GeSi₅N₈ (Pm), neutral vacancy on the N sublattice (VN) (site 8 of 8), 28-atom cell, from the pure elements / DFT-PBEsol / energy of formation: 5.48 eV
Mg4S2SeTe (P3m1), (11-20) surface, 10.5 Å film / DFT-PBEsol / γ_surf: 0.41 J m⁻²
In₃GaSe₆ (R3) / DFT (LDA) (remark: doubtful) / density of states N(E) averaged over approximately E_F ± 0.4 eV: 0.042 states/eV per atom
bcc Nb, (1 1 0) surface plane, 14.0 Å film / DFT (r2SCAN) / workfunction: 4.59 eV; vs measured: work function 4.63 eV ((110) face)
SbSeI (Pnma), S at the I position (SI), 1 in 8 / PBE+D3(BJ) / a-axis lattice constant: 8.626 Å / lattice parameter b: 4.064 Å / cell length c: 10.37 Å / mean distance between the dopant and its 2 nearest neighbours: 2.572 Å / ΔV_atom/V_atom: -1.349 %
Cu₂TlTe₂ (I4/mmm), neutral Tl on the Cu site (TlCu), 25-atom cell, from the pure elements / DFT (r2SCAN) / energy of formation: 1.06 eV
La₃Ce (Pm-3m) / DFT-PBEsol / average volume per atom: 30.9 Å3/atom
PtPdSi₂ (P2₁/m), (0 1 0) surface plane, 5.4 Å film / DFT-PBE / mean NN distance: 2.400 Å / vertical distance between the film's topmost and bottommost nuclei: 3.409 Å / minimum distance between any two atoms: 2.377 Å
SnSi₅ (Imm2), (0 1 0) surface plane, 17.8 Å film, hydrogen-capped / DFT-PBEsol / ionisation energy: 4.25 eV
RuNiSi₂ (P2₁), (1 0 0) surface plane, 9.1 Å film / DFT-PBEsol / workfunction: 4.53 eV
TaSi₃C₄ (P3m1) / DFT (r2SCAN) / density of states N(E) averaged over approximately E_F ± 0.2 eV: 0.293 states/eV per atom
Ta2O5 (Cmmm), (010) surface, 13.0 Å film / DFT-PBEsol / ionisation energy: 5.64 eV